At the PBE+D3(BJ) level, CsO₃Cl (space group R3m) (biaxially strained by -1.5% in the (11-20) plane) shows a volume per atom of 20.2 Å^3/atom. Experiment gives unstrained CsO3Cl (R3m) a volume of 19.67 Å³/atom (298 K, diffraction). According to SevenNet-0+D3(BJ) (machine-learned potential), ZnCd₃S₃Se (space group P1) (42% unlike-species pairs, P1 ordering) has an energy difference ΔE with respect to the Cm ordered configuration of -5.030 meV/atom. According to PBEsol, FeNi (space group P4/mmm) (on the lattice of FePd) has a net spin moment of 1.74 μ_B/atom. Measurements on unstrained Fe0.5Ni0.5 (alloy, Fm-3m) find a saturation moment per atom of 1.65 μB (magnetisation). At the vdW-DF-cx level, NaCd₂ (space group Fd-3m) shows a minimum optical phonon frequency ω_min at the Γ point (imaginary modes negative) of 48.85 cm⁻¹. According to PBE+D3(BJ), SbNbCl₈ (space group C2/m) (at a pressure of 2 GPa) has a density of states within about 0.2 eV of the Fermi energy of 0.300 states/eV per atom. At the PBE+D3(BJ) level, MgZn5O6 (space group R3) (remark: doubtful: it includes the strain energy of another functional's geometry) shows a formation energy per atom of -1.64 eV/atom. At the r2SCAN+SOC level, Ga2SbBi (space group R3m) shows a density of states at the Fermi level of 0.033 states/eV per atom. According to r2SCAN, Sc₄O₃S₃ (space group P2/m) (at a pressure of 4 GPa) has a unit-cell edge length a of 6.214 Å, a b-axis length of 3.320 Å, a c of 7.502 Å, a density ρ of 3.553 g/cc, an avg. NN distance rNN of 2.229 Å and a minimum distance from O to its nearest neighbors of 2.073 Å. At the r2SCAN level, YLu₂Fe₃O₉ (space group Cmc2₁) shows a largest local magnetic moment (spin contribution) of 4.050 μB. According to PBE+D3(BJ), MoVS₄ (space group P-6m2) has a density of states within about 0.2 eV of the Fermi energy of 0.299 states/eV per atom, a spin polarisation in the vicinity of the Fermi level of -37.92 % and a largest local magnetic moment (spin contribution) of 0.682 μB. According to r2SCAN, RuFeP₆O₁₈ (space group P-1) has a largest local magnetic moment (spin contribution) of 4.240 μB. According to PBE, Ba₂ZrTiO₆ (space group P4/mmm) has a volume per atom of 14.2 Å^3/atom. At the PBEsol level, hexagonal HfB₂ (biaxially strained by +2.4% in the (0001) plane) shows a volume per atom of 10.1 Å^3/atom. Experimentally, unstrained HfB2 (P6/mmm) has a volume of 9.90 Å³/atom (diffraction). At the LDA level, Sb₂S₃ (space group R-3m) (biaxially strained by +0.75% in the (0001) plane) shows an E(ε) − E(0) of 0.887 meV/atom and an average in-plane normal stress (+ tensile, − compressive) of 0.816 GPa. According to vdW-DF2, HfWSi (space group P3m1) has a minimum optical phonon frequency ω_min at the Γ point (imaginary modes negative) of 99.80 cm⁻¹. At the PET-OMat-S+D3(BJ) (machine-learned potential) level, PbZnSeTe (space group Pmm2) shows a minimum optical phonon frequency ω_min at the Γ point (imaginary modes negative) of -62.69 cm⁻¹. At the BLYP level, ordered AlP₀.₇₅As₀.₂₅ (space group R3m) (shear strain of +6.75% between the [1-100] and [0001] directions) shows a direction-averaged hole mass mh (harmonic mean) of 0.326 mₑ, an E(ε) − E(0) of 13.94 meV/atom and a τ of 2.970 GPa. According to PET-OMAD-S (machine-learned potential), Ca2Cd3Si (space group R-3m) (remark: without LO-TO splitting) has a highest-frequency Γ mode without LO–TO splitting of 238 cm⁻¹. According to PBE+D3(BJ), Ga₃LuO₆ (space group Cm) has a me* of 0.29 mₑ. At the r2SCAN level, Li₂MgPb (space group P6₃/mmc) shows a formation energy per atom of -0.33 eV/atom. According to PBE, a 2D sheet of CuO has an E_vac − EF of 5.16 eV. At the PBE level, K₂TeBr₆ (space group Fm-3m) (at a pressure of 2 GPa) shows a volume per atom of 32.1 Å^3/atom. As measured, K2TeBr6 (P21/c) at ambient pressure has a volume of 33.61 Å³/atom (diffraction). At the rigid-ion Morse (force field) level, cuprite (Cu₂O) (biaxially strained by +1.2% in the (110) plane) shows a minimum optical phonon frequency ω_min at the Γ point (imaginary modes negative) of -30.45 cm⁻¹. At the r2SCAN level, InCu₇O₄ (space group C2/m) (uniaxial strain ε = +0.5% along [001]) shows a calculated VBM–CBM gap of 0.66 eV. At the PBE level, SnSi2O6 (space group C222) shows a formation energy per atom of -2.28 eV/atom. At the PBEsol level, Ni₂Cu₃Al₃ (space group P4mm) (at a pressure of 10 GPa) shows a unit-cell edge length a of 2.991 Å, a c of 10.31 Å, a density ρ of 6.999 g/cc, an avg. NN distance rNN of 2.420 Å, a minimum distance from Al to its nearest neighbors of 2.364 Å and a longest Al–neighbour distance in the first coordination sphere of 2.991 Å. At the PBE level, ScTaO₄ (space group P2/c) (in the LuTaO₄ lattice) shows an avg. NN distance rNN of 1.994 Å and an average nearest-neighbor distance at the 6-coordinate Sc site of 2.183 Å. According to LDA, Ir₂Si (space group P6₃/mmc) (at a pressure of 20 GPa) has a minimum optical phonon frequency ω_min at the Γ point (imaginary modes negative) of -99.87 cm⁻¹. According to PBE, Y₂Sc₄InN₇ (space group R3m) (biaxially strained by +1% in the (11-20) plane) (remark: doubtful) has a me* of 0.31 mₑ. According to PBEsol, chalcopyrite CuGaSe₂ (biaxially strained by +0.8% in the (001) plane) has a volume per atom of 21.8 Å^3/atom. In experiments on unstrained CuGaSe2 (I-42d), the volume is 21.76 Å³/atom (293 K, diffraction). At the GW (G0W0 from PBE) level, Ga₃P₂As (space group P3m1) shows a calculated VBM–CBM gap of 1.79 eV. According to PBEsol, Sc₂O₃ (space group Pbcn) (in the Y₂O₃ lattice) has a calculated direct gap Eg,dir of 3.349 eV. Experiment gives unstrained Sc2O3 (cubic, Ia-3) a band gap of 6.0 eV.